DFT results

In substituting for Nb in NbMoS2Se2 (P-6m2) (1 in 4) was studied in rev-vdW-DF2, where its density of states within about 0.4 eV of the Fermi level equals 0.336 states/eV per atom.

As measured, BP (F-43m) has a volume of 11.68 Å³/atom (diffraction). zinc-blende BP (No. 216) was studied in DFT (PBE), where its volume equals 11.8 Å³ per atom.

Within r2SCAN meta-GGA, PdNiIn3(11-20) (No. 156) (8.9-Å-thick slab) is found to have a calculated band gap of 0.00 eV.

alpha-quartz GeO2(0001) (No. 152) (13.3-Å-thick slab) was studied in PBEsol+SOC, where its ionization potential equals 8.35 eV.

hexagonal Laves phase NbFe2 was studied in DFT-LDA (remark: doubtful), where its density of states within about 0.4 eV of the Fermi level equals 1.354 states/eV per atom, its spin polarisation near the Fermi level equals 0.44 % and its largest spin moment on one atom equals 0.612 μB.

ordered ZnSn0.5Si0.5O3 (No. 146) was studied in SevenNet-l3i5 (machine-learned potential), where its transverse speed of sound in a polycrystal equals 3.918 km/s and its elastic Debye temperature equals 600.4 K.

Within r2SCAN meta-GGA, a neutral C self-interstitial (C_i) in GeSi4C (No. 156) (24-atom supercell) is found to have a largest shift of a host atom of 0.640 Å.

A neutral vacant P site (Va_P) in Si3P4 (No. 220) (28-atom supercell) was studied in DFT (PBEsol) (remark: doubtful: the average over energy may be far from the value at the Fermi level itself, and can even change the other way), where its density of states within about 0.4 eV of the Fermi level equals 0.314 states/eV per atom.

Within DFT (PBEsol), the (001) surface of WTiO4 (P21/c) (7.4 Å film) is found to have a surface energy of 1.37 J/m².

Measurements on CoPt (P4/mmm) find a formation enthalpy of -25 kJ/mol (thermochemical compilation). CoPt (No. 12) was studied in DFT (PBEsol), where its energy of formation equals -0.05 eV per atom.

ordered Hf0.5Zr0.5Ge0.5Si1.5 (No. 5) was studied in DFT (PBEsol), where its mean distance from Zr to its 10 nearest neighbours equals 2.821 Å.

Within PET-OMAD-S (machine-learned potential), an Al atom occupying a Cu lattice site (Al_Cu) in CuTi2S4 (No. 141) (site fraction 1/4) is found to have a substitution energy of -0.71 eV.

Within PBE+D3(BJ), a Nb atom occupying a Ta lattice site (Nb_Ta) in TaSnSe4 (No. 164) (Nb doping level: 25%) (remark: doubtful) is found to have a density of states within about 0.4 eV of the Fermi level of 0.553 states/eV per atom.

IrPd2NiSi2(11-20) (No. 156) (4.0-Å-thick slab) was studied in DFT (PBE) (remark: doubtful: it includes the strain energy of another functional's geometry), where its surface energy equals 1.59 J/m².

Within PBE+D3(BJ), As2Si3O9 (No. 176) is found to have a lattice constant a of 6.832 Å and a lattice constant c of 9.346 Å.

Experiment gives Cu (Fm-3m) a plasma energy of 8.8 eV (Drude fit to optical data). Within DFT (PBE), face-centered cubic Cu is found to have a density of states within about 0.4 eV of the Fermi level of 0.324 states/eV per atom, a Drude plasma energy (mean over directions) of 8.936 eV and a resistivity times mean free path, ρλ (mean over directions) of 6.767 10⁻¹⁶ Ω m².

As measured, TiO2 (rutile, P42/mnm) has a mean surface energy of 2.2 J/m² (anhydrous surface). The (100) surface of TiO2-II (Pbcn) (9.2 Å film) was studied in PET-OMat-S+D3(BJ) (machine-learned potential), where its surface energy equals 1.57 J/m².

A Cd atom occupying an In lattice site (Cd_In) in InAlBAs3 (No. 156) (site fraction 1/4) was studied in DFT (PBE), where its density of states within about 0.4 eV of the Fermi level equals 0.108 states/eV per atom.

Within PBE+D3(BJ), a Pb atom occupying an Al lattice site (Pb_Al) in AlBNP (No. 156) (site fraction 1/9) is found to have a substitution energy of 4.34 eV.

PbCdTe2(11-20) (No. 166) (6.6-Å-thick slab) was studied in DFT (PBEsol), where its mean distance to the nearest neighbour equals 2.905 Å, its distance between the film's outermost nuclei equals 4.567 Å and its shortest distance between two atoms equals 2.787 Å.

Within rVV10, a neutral vacant Ge site (Va_Ge) (site 3 of 3) in ordered Ge1.5Si1.5N4 (No. 6) (28-atom simulation cell, with respect to the elemental phases) (remark: doubtful: it includes the strain energy of another functional's geometry) is found to have a defect formation energy of 8.69 eV.

Within DFT (PBE), a (110) slab of hawleyite (CdS) (8.4-Å-thick slab) is found to have a mean distance to the nearest neighbour of 2.508 Å, a distance between the film's outermost nuclei of 6.634 Å and a shortest distance between two atoms of 2.491 Å.

Within DFT (PBEsol), Ga5N2Sb2As (No. 5) is found to have a density of 6.061 g/cm³, a mean distance to the nearest neighbour of 2.160 Å, a lattice constant a of 11.80 Å, a lattice constant b of 5.330 Å, a lattice constant c of 8.411 Å and a β of the conventional cell of 134.0 °.

Bi substituting for Te (next to 3 Ti) in WTiTe4 (P-6m2) (6.25% Bi) was studied in DFT-LDA (remark: doubtful: the average over energy may be far from the value at the Fermi level itself, and can even change the other way), where its density of states within about 0.4 eV of the Fermi level equals 0.500 states/eV per atom.